Calculations on IrCu [C2/m] with PW91 (remark: doubtful: it includes the strain energy of another functional's geometry) yield a formation energy from the elements of 0.48 eV per atom.
Calculations on GeC [P63/mmc] (started as NiAs type) with PBEsol+D3(BJ) yield an average DOS within approximately ±0.2 eV of the Fermi level of 0.252 states/eV per atom, an average electron speed at the Fermi level of 6.815 10⁵ m/s and a relative energy vs. the P63/mmc polymorph of 248.7 meV atom⁻¹.
Calculations on ordered MgS0.5Te0.5 [P3m1] with DFT (PBEsol) (remark: without LO-TO splitting) yield an ω_max(Γ) of 344 cm⁻¹.
With MS2, we obtain for Al2BiLaO6 [I-42m] an electron band mass of 0.30 m₀.
Calculations on GdB6 [Pm-3m] (on the lattice of LaB6) with DFT (PBE) yield a calculated energy band gap of 0.00 eV.
With DFT (PBEsol), we obtain for Sb3AsSe3 [R3m] (at the lattice parameters of Tl3AsSe3) a mean nearest-neighbor separation of 2.489 angstrom and an average of the 14 shortest interatomic distances from the Sb site of 3.670 angstrom.
Calculations on CdPbSSe [R3m] with DFT (PBEsol) yield an average volume per atom of 23.7 Å3/atom.
Calculations on Cr2MoGe6 [C222] with r2SCAN meta-GGA (remark: doubtful: it includes the strain energy of another functional's geometry) yield a formation energy from the elements of 0.17 eV per atom.
Calculations on 6H-SiC [P63mc] (started as P63mc (form 2)) with PET-OMAD-S (machine-learned potential) yield an average volume per atom of 10.3 Å3/atom. Experiment gives it a volume of 10.36 Å³/atom (6-layer polytype, diffraction).
With DFT (PBEsol), we obtain for ordered GaAs0.6Sb0.4 [R3m] (+3.6% biaxial strain parallel to (11-20), zero out-of-plane strain) a ΔE vs. the undeformed cell of 25.91 meV atom⁻¹ and a mean in-plane stress σ∥ (positive = tensile) of 4.446 GPa.
Calculations on NbWC [P3m1] with WC yield an average DOS within approximately ±0.2 eV of the Fermi level of 0.361 states/eV per atom and an average electron speed at the Fermi level of 6.323 10⁵ m/s.
With DFT (PBE), we obtain for Ba2SrHf3O9 [Amm2] (on the lattice of Ba2SrTi3O9) (remark: doubtful) a hole effective mass (harmonic mean over directions) of 1.197 m₀.
With DFT-LDA, we obtain for HfZrO4 [P21/c] a formation energy from the elements of -3.76 eV per atom.
With r2SCAN meta-GGA, we obtain for Ba3B2As4 [P212121] (at 6 GPa) an average volume per atom of 27.2 Å3/atom.
Calculations on HgZnSSe [R3m] (+3% biaxial strain in the (0001) plane) with DFT (PBEsol) yield an average volume per atom of 24.7 Å3/atom.
With r2SCAN+D3(BJ), we obtain for BiBr [C2/m] an average volume per atom of 35.0 Å3/atom.
Calculations on ordered In0.5Ga0.25Al0.25N [Pm] (-1% uniaxial strain parallel to [010]) with DFT (PBEsol) yield a hole effective mass (harmonic mean over directions) of 0.285 m₀, a ΔE vs. the undeformed cell of 0.859 meV atom⁻¹ and an axial stress under uniaxial loading (tensile positive) of -2.064 GPa.
With PBE+D3(BJ), we obtain for rock-salt LiH (+1.5% uniaxial strain parallel to [110]) (remark: without LO-TO splitting) an ω_max(Γ) of 702 cm⁻¹. In the lab, unstrained LiH (Fm-3m) shows a highest zone-centre phonon of 592.4 cm⁻¹.
With MACE-MPA-0 (machine-learned potential), we obtain for AgNaCl2 [P3m1] a lowest Γ-point phonon frequency excluding acoustic modes (imaginary reported as negative) of 32.11 cm⁻¹.
Calculations on CoCaKF6 [P1] with PBE+U yield a cell length a of 5.353 angstrom, a cell parameter along the b axis of 9.574 angstrom and a lattice constant c of 9.630 angstrom.
Calculations on SnCuAg2 [I-4m2] with AM05 yield an average DOS within approximately ±0.2 eV of the Fermi level of 0.243 states/eV per atom.
Calculations on TaNbVN3 [P-6] (+3% biaxial strain in the (11-20) plane) with DFT (PBE) yield an average DOS within approximately ±0.2 eV of the Fermi level of 0.211 states/eV per atom.
Calculations on Mn4RbF13 [I-4] with PBE+U yield a highest spin moment of any atom of 3.860 μ_B.
Calculations on La4O4SSe [P2/m] with DFT (PBE) yield a calculated energy band gap of 2.70 eV.